DFT results

Sn2HfRuO6 (C2/m) by vdW-DF2 → volume 14.1 Å^3/atom
tetragonal TaVC<sub>2</sub> (P4/mmm, no. 123) by PET-OMAD-S (machine-learned potential) → elastic tensor component C<sub>44</sub> 123.4 GPa
hexagonal AlBNP (P-6m2, no. 187) by PBE+D3(BJ) → ΔE<sub>f</sub> -0.46 eV per atom
NiS3 (Pmmm) by PBE (remark: doubtful) → mean magnitude of the group velocity on the Fermi surface 6.333 10⁵ m/s
alpha-silicon nitride, (0001) in-plane biaxial strain of +0.5% by PBEsol → volume 10.6 Å^3/atom; vs measured: unstrained Si3N4 (P31c): volume = 10.49 Å³/atom (diffraction)
rock-salt SnTe (Fm-3m) by optB88-vdW → theoretical direct band gap 0.238 eV; vs measured: band gap = 0.18 eV (rock salt)
HfWO5 (Pmn21), -0.5% uniaxial strain along [100] by PBEsol → unit-cell edge length a 3.815 Å, b-axis lattice constant 3.904 Å, c 13.24 Å, ρ<sub>calc</sub> 7.447 g cm⁻³, average nearest-neighbor distance 1.892 Å, smallest first-neighbour distance of tungsten 1.782 Å
cubic ZrPtSi (F-43m, no. 216) by PET-OMat-S+D3(BJ) (machine-learned potential) → G<sub>H</sub> 65.57 GPa, Hill-averaged Young's modulus 173.0 GPa, elastic tensor component C<sub>11</sub> 234.4 GPa, elastic tensor component C<sub>12</sub> 122.2 GPa, elastic tensor component C<sub>44</sub> 72.77 GPa, Poisson's ratio from the Hill-averaged bulk and shear moduli 0.319
tetragonal ordered SrZr<sub>0.5</sub>Ti<sub>0.5</sub>O<sub>3</sub> (P4/mbm, no. 127) by PW91 → total energy with respect to the I4/m-ordered phase 1.778 meV per atom
tetragonal SrZrO3 (I4/mcm) by HSE06@PBE → theoretical direct band gap 5.689 eV
tetragonal Ba<sub>2</sub>SrHf<sub>3</sub>O<sub>9</sub> (P4/mmm, no. 123) by MACE-MPA-0 (machine-learned potential) → volume 14.6 Å^3/atom
CoFe2O4 (Fd-3m), +1% biaxial strain in the (001) plane by LAK → theoretical band-gap energy 0.57 eV
rhombohedral GeBi<sub>2</sub>Sb<sub>2</sub>I<sub>2</sub> (R-3m, no. 166), (0001) in-plane biaxial strain of -2.4% by LDA → theoretical band-gap energy 0.31 eV
Ge2SbGaTe5 (P3m1), P3m1 order with 40% unlike pairs by rVV10 → volume 30.3 Å^3/atom
HfTiI8 (P2), +0.5% uniaxial strain along [100] by PBE → harmonic mean of the directional hole effective masses 0.640 m0
CaPtGa (Pnma), +2% uniaxial strain along [100] by PBEsol → D(E) averaged from about 0.4 eV below to about 0.4 eV above E<sub>F</sub> 0.541 states/eV per atom, energy relative to the unstrained structure 2.017 meV per atom, tension-positive uniaxial stress 1.471 GPa
CuGaSiO4 (Cc), -1% biaxial strain in the (001) plane by r2SCAN → volume 11.1 Å^3/atom
tetragonal ordered CdTe<sub>0.5</sub>S<sub>0.5</sub> (P-4m2, no. 115) by PBE → lowest Γ-point phonon frequency excluding acoustic modes (imaginary reported as negative) 43.98 1/cm
CsCl-type MgLa, -3% biaxial (001) strain at constant perpendicular cell length by r2SCAN+D3(BJ)-ATM (remark: doubtful) → energy relative to the unstrained structure 13.79 meV per atom
orthorhombic RhCo<sub>11</sub> (Pmm2, no. 25), (100) in-plane biaxial strain of +3% by MACE-MPA-0 (machine-learned potential) → energy relative to the unstrained structure 22.12 meV per atom, direction-averaged in-plane stress σ<sub>ip</sub> (positive for tension) 10.11 GPa
R8 silicon (R-3, no. 148), (0001) in-plane biaxial strain of -2% by PET-MAD-S 1.6 (machine-learned potential) → lowest Γ-point phonon frequency excluding acoustic modes (imaginary reported as negative) 131.9 1/cm
rhombohedral AlB<sub>5</sub>N<sub>6</sub> (R32, no. 155) by GFN1-xTB (tight binding) → volume 10.2 Å^3/atom
hexagonal AuCo<sub>4</sub>In<sub>3</sub> (P-6m2, no. 187), under 5 GPa by PBEsol → unit-cell edge length a 2.842 Å, c 17.76 Å, ρ<sub>calc</sub> 10.39 g cm⁻³, average nearest-neighbor distance 2.543 Å, smallest first-neighbour distance of indium 2.715 Å, longest In–X distance (X = first-shell neighbor) 2.842 Å
orthorhombic NaLaHf<sub>2</sub>O<sub>6</sub> (Imm2, no. 44) by SevenNet-0 (machine-learned potential) (remark: without LO-TO splitting) → maximum zone-center phonon frequency (no LO-TO splitting) 776 1/cm